## beryllium silver vanadium oxide (BeAgVO4) (I-4)
DFT (PBEsol) results
calculated widest gap near the Fermi level: 1.962 eV
calculated gap between filled and empty levels: 1.962 eV

## alpha-PbO2-type GeO2, point defect Cu_Ge, 1 out of 8
hybrid DFT (HSE06) results
calculated widest gap near the Fermi level: 2.160 eV
calculated gap between filled and empty levels: 0.829 eV
net spin moment of the cell: 1 μB
largest spin moment on one atom: 0.579 μB
experimental value: undoped GeO2 (rutile, P42/mnm): band gap 4.68 eV (10 K, optical absorption)

## In2Al6AsSb7 (P3m1), point defect Pb_In (next to 3 As and 1 Sb), 1 out of 6
v2-sregTM results
remark: doubtful: the moment doesn't fit the electron count, so bands are partly filled on this k-mesh
calculated widest gap near the Fermi level: 0.536 eV
calculated gap between filled and empty levels: 0.000 eV

## Ag3PTe4 (Pmn2_1), point defect Br_Te (site 3 of 3), 12.5% Br doping
DFT (r2SCAN) results
calculated widest gap near the Fermi level: 0.410 eV
calculated gap between filled and empty levels: 0.000 eV

## KBPO4F (Cc), neutral point defect V_P, calculated in a cell of 48 atoms
DFT (PBEsol) results
calculated widest gap near the Fermi level: 2.940 eV
calculated gap between filled and empty levels: 0.920 eV

## Zr2Sn3S3Se7 (P1)
HSE06+D3(BJ) results
calculated widest gap near the Fermi level: 0.635 eV
calculated gap between filled and empty levels: 0.635 eV

## SrB₄O₇ (Pmn2₁, #31), Zn replacing B (site 2 of 2), 1 in 16
r2SCAN-L results
calculated widest gap near the Fermi level: 6.094 eV
calculated gap between filled and empty levels: 0.552 eV
experimental value: undoped SrB4O7 (orthorhombic Pmn21): optical gap 10.33 eV (optical absorption edge)

## NbSi7N8O4 (P1), pair in the far arrangement
HISS results
remark: doubtful
calculated widest gap near the Fermi level: 2.773 eV

## Rb2MgMnF6 (Fm-3m), Au substituting for Mg, 1 in 4
HSEsol results
calculated widest gap near the Fermi level: 2.749 eV
calculated gap between filled and empty levels: 0.000 eV
net spin moment of the cell: 19 μB
largest spin moment on one atom: 4.473 μB

## SrPbTeO6 (P312)
evGW0@r2SCAN results
calculated widest gap near the Fermi level: 3.826 eV
calculated gap between filled and empty levels: 3.826 eV

## rubidium manganese fluoride (Rb2MnF5) (P4/mmm), point defect Pb_Mn, 1 out of 4
hybrid DFT (HSE06) results
remark: doubtful
calculated widest gap near the Fermi level: 2.078 eV

## 24R-SiC, point defect Ga_Si (site 3 of 8), 3.12% Ga doping
rev-vdW-DF2 results
calculated widest gap near the Fermi level: 1.613 eV
calculated gap between filled and empty levels: 0.000 eV
experimental value: undoped SiC (24-layer polytype, R3m): band gap 2.73 eV (optical)

## orthorhombic SrSnO3 (Pnma)
HISS results
calculated widest gap near the Fermi level: 4.863 eV
calculated gap between filled and empty levels: 4.863 eV
experimental value: band gap 4.1 eV

## triclinic BiNbO4, point defect Sb_Bi (6-fold site), 1 out of 4
DSH results
calculated widest gap near the Fermi level: 4.378 eV
calculated gap between filled and empty levels: 4.378 eV
experimental value: BiNbO4 (P-1): optical gap 3.36 eV (at an unstated temperature, by diffuse reflectance, on a polycrystal)

## Mg6SSe5 (C2/m)
hybrid DFT (HSE06) results
calculated widest gap near the Fermi level: 2.783 eV
calculated gap between filled and empty levels: 2.783 eV

## LiCrP2O7 (P2_1), point defect N_O (site 1 of 7), 1 out of 28
DFT (r2SCAN) results
calculated widest gap near the Fermi level: 1.144 eV
calculated gap between filled and empty levels: 0.937 eV

## CdZn5SSe5 (Cm)
DD-r2SCANH results
calculated widest gap near the Fermi level: 2.812 eV
calculated gap between filled and empty levels: 2.812 eV

## barium tungsten nitride (BaWN3) (P1), point defect O_N (site 5 of 6), 1 out of 18
DD-r2SCANH results
calculated widest gap near the Fermi level: 1.509 eV
calculated gap between filled and empty levels: 1.509 eV
net spin moment of the cell: 1 μB
largest spin moment on one atom: 0.257 μB

## β-KP2SbSe6, point defect Ba_K, 1 out of 4
hybrid DFT (HSE06) results
calculated widest gap near the Fermi level: 1.306 eV
calculated gap between filled and empty levels: 0.912 eV
net spin moment of the cell: 1 μB
largest spin moment on one atom: 0.342 μB

## Li2PbGeS3Se (Cm), neutral point defect Se_Pb, calculated in a cell of 32 atoms
vdW-DF3-opt2 results
calculated widest gap near the Fermi level: 1.422 eV
calculated gap between filled and empty levels: 1.422 eV

## γ-Ni2SiO4, point defect C_O, 12.5% C doping
hybrid DFT (HSE06) results
remark: doubtful
calculated widest gap near the Fermi level: 1.507 eV
calculated gap between filled and empty levels: 1.507 eV
net spin moment of the cell: 6 μB
largest spin moment on one atom: 1.718 μB

## CsRbOsO4 (I-4), Ba substituting for Rb, 1 in 4
CAM-B3LYP results
calculated widest gap near the Fermi level: 3.413 eV
calculated gap between filled and empty levels: 1.607 eV
net spin moment of the cell: 1 μB
largest spin moment on one atom: 0.120 μB

## zirconium tin selenide (ZrSnSe4) (P2_1/m), point defect Al_Sn, 1 out of 6
HSE06+D3(BJ) results
calculated widest gap near the Fermi level: 0.952 eV
calculated gap between filled and empty levels: 0.000 eV

## PtS4F (P-1)
DFT (PBEsol) results
calculated widest gap near the Fermi level: 1.412 eV
calculated gap between filled and empty levels: 1.412 eV